Computed values

r2SCAN meta-GGA gives the (11-20) surface of WB2 (space group R-3m) (4.5 Å film) a surface energy of 2.97 J/m².
AK13 predicts that ScGa2CrO6 (space group R3) (remark: doubtful) has a conduction-band effective mass of 2.70 mₑ.
DFT-LDA predicts that CaLaCo4Ge4 (space group P4/mmm) (remark: doubtful: it includes the strain energy of another functional's geometry) has a ΔHf of -0.52 eV/atom.
r2SCAN meta-GGA predicts that Ag3Cu (space group P-6m2) has a lattice parameter along the a axis of 2.832 Å, a lattice parameter c of 9.195 Å, a density ρ of 10.06 g/cm3, an average nearest-neighbor distance of 2.738 Å and a shortest interatomic distance of 2.707 Å.
DFT-LDA gives CaIrSn (100) (space group P4/nmm) (8.8 Å slab) (remark: doubtful: it includes the strain energy of another functional's geometry) a surface energy of 1.22 J/m².
MS-PBEl predicts that selenium-site iodine (site 2 of 3) in a sheet of ordered MoSe1.5Te0.5 (1-in-18 replacement) (remark: doubtful) has an E_vac − EF of 4.11 eV.
DD-r2SCANH gives Mo substituting for Nb in Ag3NbS2Se2 (space group Cmm2) (1 in 4) (remark: doubtful) a calculated largest energy gap near the Fermi level of 1.615 eV and a calculated HOMO-LUMO gap of 1.615 eV.
r2SCAN meta-GGA predicts that MgNi2Te3 (space group P6_322) (remark: doubtful: the cell and its end members may not have kept one structure) has an energy of mixing ΔE_mix (reference states: MgTe and NiTe, both in space group P63/mmc) of 187.4 meV atom⁻¹.
PET-OMat-S (machine-learned potential) gives the (10-10) surface of PtAgBi2 (space group P-3m1) (7.7 Å film) a surface energy of 0.46 J/m².
vdW-DF2 predicts that a (100)-oriented slab of AgAl (~9 Å slab cut parallel to {110} of the cubic parent structure, with Sn occupying the outermost Al sites) has an E_vac − EF of 4.53 eV.
HSE12s+SOC gives Ba2MgF6 (100) (space group I4/mmm) (6.0 Å slab) a calculated band-gap energy of 8.25 eV.
DFT-LDA gives CoTe2 (space group C2/m) an atomic volume of 21.2 Å3/atom. Experiment gives CoTe2 (Pnnm) a volume of 21.60 Å³/atom (diffraction).
HSE06 hybrid DFT predicts that ordered CdS0.25Se0.5Te0.25 (100) (space group I-42m) (15.3 Å slab) (remark: doubtful: the cell's symmetry or starting geometry may have kept it from a lower structure) has a surface energy of 0.68 J/m².
HSE06 hybrid DFT predicts that Ni5Ge (space group C2/m) has a calculated band-gap energy of 0.00 eV.
DFT (PBEsol) predicts that TiAlBr5Cl (space group P1) has a DOS near EF (about ±0.4 eV) of 0.441 states/eV per atom, a spin polarisation of the electronic states near the Fermi level of 90.44 % and a largest atomic spin magnetic moment of 0.817 μB.
DFT (PBEsol) predicts that Co5Cu2 (space group C2/m) has a net magnetization of 1.13 μB/atom.
r2SCAN+SOC predicts that niobium-site silver in delta′-NbN (space group P6_3/mmc) (1-in-18 replacement) has a DOS near EF (about ±0.4 eV) of 0.242 states/eV per atom.
r2SCAN+rVV10 gives a nanosheet of ZrOTe (space group P4/nmm) (2L) an electron affinity χ of 4.56 eV.
DFT (PBEsol) predicts that MgYPd (001) (space group Pnma) (12.8 Å slab) has a calculated band-gap energy of 0.00 eV.
HISS predicts that Ta5Mo (110) (space group P4/mmm) (9.2 Å slab) has a calculated band-gap energy of 0.00 eV.
r2SCAN+SOC predicts that Hf2NbC3 (10-10) (space group P-3m1) (8.4 Å slab) has an E_vac − EF of 3.77 eV.
PBEsol+DMFT predicts that a neutral tungsten vacancy (site 1 of 2) in VW2TaS8 (space group P3m1) (36-site supercell) has a largest local d moment surviving at long times in the paramagnet of 0.569 μB and a maximum instantaneous local moment of a d shell of 1.845 μB.
DFT (PBEsol) predicts that gold-site indium in Ca2PtAu (space group P4/mmm) (1-in-8 replacement) has a substitutional energy of 0.78 eV.
r2SCAN meta-GGA gives gallium-site silicon in Rh7Ga (space group Fm-3m) (1-in-4 replacement) a substitutional energy of -0.22 eV.